compound; space group; functional; formation enthalpy [eV atom⁻¹]; measured
NdTe2; P4/nmm, no. 129; r2SCAN0; -1.6; -
YNiAl; P-62m; GGA-PBEsol; -0.6; -
LaRh; Cmcm, no. 63; AM05; -0.6; formation enthalpy = -113 kJ/mol (298 K, high temperature calorimetry)
chalcopyrite AgGaSe2; -; r2SCAN-L; -0.5; formation enthalpy = -239.4 kJ/mol, or -0.6203 eV/atom (298 K, EMF)
GeLi2PbS4; I-42m, no. 121; HSEsol; -0.9; -
zinc blende BP; -; BEEF-vdW; -0.4; formation enthalpy = -115 kJ/mol (give or take 0.024, from β-rhombohedral boron and white phosphorus, at 298 K, by fluorine combustion calorimetry)
Lu5Sn3; P6_3/mcm, no. 193; rVV10; -0.6; -
chalcopyrite P2SnZn; -; rev-vdW-DF2; -0.2; formation enthalpy = -86.6 kJ/mol
AuLaSb2; P4/nmm, no. 129; vdW-DF2; -0.7; -
IIn; Cmcm, no. 63; vdW-DF3-opt2; -0.5; formation enthalpy = -116 kJ/mol (298 K)
AgCl6Cs2In double perovskite; Fm-3m, no. 225; optB88-vdW; -1.6; -
NbMn2; P63/mmc; RPBE; -0.1; formation enthalpy = -45.04 kJ/mol (C14 Laves, MgZn2-type, 298 K, drop isoperibolic calorimetry in Ni bath)
TeTl2; C2/c, no. 15; r²SCAN; -0.4; formation enthalpy = -80.3 kJ/mol (298 K)
BaZnF4; Cmc21; r2SCAN+rVV10; -3.4; -
AuHf2; I4/mmm, no. 139; r²SCAN; -0.5; -
CeIn5Rh; P4/mmm, no. 123; PBE0; -0.7; -